Simulation summary

Crystal; Space group; System; Method; Volume [Å³ per atom]; experimental value
Al3InAs2SbP; Pm; -; HSE06; 25.1; -
Ge2SeTe; R3m; +1.5% uniaxial strain along [1-100]; rVV10; 28.5; -
AgLi2As; P63/mmc; -; HSEsol; 16.6; -
PtNiAs2; P-3m1; -; r2SCAN-L; 16.2; -
cubic TiCaO3; Pm-3m; -; optB88-vdW; 11.6; TiCaO3 (Pnma): volume = 11.17 Å³/atom (298 K, diffraction)
V3C2N; Immm; +1.5% biaxial strain in the (001) plane; HSE06; 8.8; -
TiSeTe; P-3m1; -; BEEF-vdW; 25.7; -
Pt8MoCr; P4/m; -; AM05; 14.6; -